alpha-sodium disulfide [P6̄2m, hexagonal], -1% (0001) biaxial strain by DFT-PBE -> cell length a 7.594 Å, lattice parameter c 5.404 Å, volumetric mass density 2.032 g/cm3, avg. NN distance rNN 2.513 Å, d_min(Na–first shell) 2.840 Å, first-shell Na bond distance (max.) 2.936 Å [measured: unstrained NaS (α, Na2O2 type, P-62m): density 2.01 g/cm³; unstrained NaS (P-62m): a = 7.629, c = 5.394 Å (X-ray rotation and powder photographs)]
Ta₂Cu [P4/mmm, tetragonal] by PET-OMat-S (machine-learned potential) -> C44 39.61 GPa, Poisson's ratio (Voigt–Reuss–Hill average) 0.395, polycrystalline longitudinal sound velocity 4.053 km s⁻¹, speed of sound (shear waves, polycrystal) 1.689 km s⁻¹, Debye temperature from elastic wave velocities 216.8 K
In₆TeSe₂S₃ [Cm, monoclinic], -2.4% [100] uniaxial strain by DFT (LDA) (remark: doubtful: it includes the strain energy of another functional's geometry) -> strain energy per atom -0.505 meV/atom
GeSi₂O₆ [C222, orthorhombic] by DFT (LDA) -> effective mass of electrons 0.54 m₀
zirconium silicon telluride [P4/nmm, tetragonal] by DFT-PBE (remark: without LO-TO splitting) -> maximum zone-center phonon frequency (no LO-TO splitting) 325 cm-1
HfTiN₂ [C2/m, monoclinic], +2.4% (001) biaxial strain by DFT-r2SCAN -> cell length a 10.53 Å, b lattice parameter 3.180 Å, lattice parameter c 5.333 Å, volumetric mass density 9.605 g/cm3, avg. NN distance rNN 2.151 Å, d_min(Ti–first shell) 2.125 Å
HfAl [P6̄m2, hexagonal], at the lattice parameters of TiAl by DFT-r2SCAN (remark: without LO-TO splitting) -> maximum zone-center phonon frequency (no LO-TO splitting) 382 cm-1
TaSiGe₂ [P4̄m2, tetragonal] by PET-OMAD-S (machine-learned potential) -> E_form 0.66 eV atom⁻¹